Crystal	Symmetry	System	Functional	Remark	Result	experiment
ordered W0.5Mo0.5S2	P-6m2	neutral antisite S on the W sublattice (S(W)), 24-atom supercell	rVV10	doubtful	calculated widest gap near the Fermi level 0.214 eV	undoped W0.5Mo0.5S2 (alloy, P63/mmc): band gap = 1.4 eV (photoluminescence at ambient conditions)
BaCu2SnS4	P3121	Br at the S position (Br(S)) (site 1 of 2), 1-in-12 replacement	HSE06	doubtful: a hybrid seldom loses a moment, so this one has probably kept a false state from its start	calculated widest gap near the Fermi level 0.831 eV; calculated gap between filled and empty levels 0.000 eV; net spin moment of the cell 0.000 μB; largest spin moment on one atom 0.000 μB	undoped BaCu2SnS4 (P3221): band gap = 1.88 eV (UV-vis diffuse reflectance)
rutile TiO2	P42/mnm	Rh substituting for Ti, 1 in 16	HISS	doubtful	calculated widest gap near the Fermi level 2.512 eV	undoped TiO2 (rutile, P42/mnm): band gap = 3.0 eV (bulk)
thortveitite-type Sc2Ge2O7	-	Bi at the Ge position (Bi(Ge)), 1-in-6 replacement	PBEsol	-	calculated widest gap near the Fermi level 2.342 eV; calculated gap between filled and empty levels 0.413 eV	-
YSc5N6	P4/mmm	-	MS1	-	calculated widest gap near the Fermi level 0.364 eV; calculated gap between filled and empty levels 0.364 eV	-
In2GaAl3As6	P3m1	-	HSE06	-	calculated widest gap near the Fermi level 1.244 eV; calculated gap between filled and empty levels 1.244 eV	-
Li2VF6	P42/mnm	neutral Li vacancy defect (Va(Li)), 36-atom supercell	HSE06	doubtful: the result may owe much to the strain of another method's geometry	calculated widest gap near the Fermi level 2.183 eV; calculated gap between filled and empty levels 0.511 eV	-
Cs3CdBr5	I4/mcm	-	HSE06	-	calculated widest gap near the Fermi level 4.324 eV; calculated gap between filled and empty levels 4.324 eV	-